With r2SCAN, we obtain for AgAl2 (Fm-3m) a density of 4.87 g/cm³, an energy above competing phases of 26 meV/atom, a cohesive energy of 3.36 eV/atom and a states at Fermi level of 0.28 per eV per atom.
Calculations on pyrochlore Sc2Si2O7 (Fd-3m) with r2SCAN (remark: without LO-TO splitting) yield a highest zone-center phonon frequency of 879 cm⁻¹.
Calculations on KCaCl₃ (Cmcm, #63) with HSE06 yield a calculated least direct gap of 6.84 eV.
Calculations on Nb2O2(Se2O5)(SeO3)2 (Pc) with HSE06 yield a calculated band gap of 3.7 eV.
With PBEsol, we obtain for TbTi4N6 (Cmcm) a density of 6.36 g/cm³, an energy above competing phases of -5 meV/atom and a states at Fermi level of 0.20 per eV per atom.
Calculations on the (110) surface of PbPtS (P213) with r2SCAN yield a surface energy of 0.7 J/m².
Experiment gives Na3Ag3W2O6F6 (R-3) a volume of 13.63 Å³/atom (diffraction). With r2SCAN+rVV10, we obtain for Na₃Ag₃W₂O₆F₆ (R-3, #148) a volume of 13 Å³ per atom.
Calculations on Cu₂ZnSiS₄ (Pmn2₁, #31) with r2SCAN, averaged at 300 K, over all directions yield a mean hole mass of 1.14 mₑ.
Calculations on C at an interstitial site in Hg₂CdTe₃ (Cc, #9) with the study of a defect (r2SCAN+rVV10, against HSE06's band edges) yield a defect's formation energy in mid-gap, under the growth that favours it of 4.74 eV and an interstitial's formation energy in mid-gap, from its element of 4.74 eV.
In the lab, TiSi (Pnma) shows a Young's modulus of 255 GPa (polycrystal, nanoindentation at 50 mN). With r2SCAN, we obtain for B27 TiSi a shear modulus of 106 GPa and a Young's modulus of 259 GPa.
Calculations on ScB₄(001) surface (P4/mbm, #127) with r2SCAN yield a surface energy of 2.0 J/m².
Calculations on Rb₂Sn(SeO₄)₂ (R-3m, #166) with r2SCAN yield a volume of 16 Å³ per atom.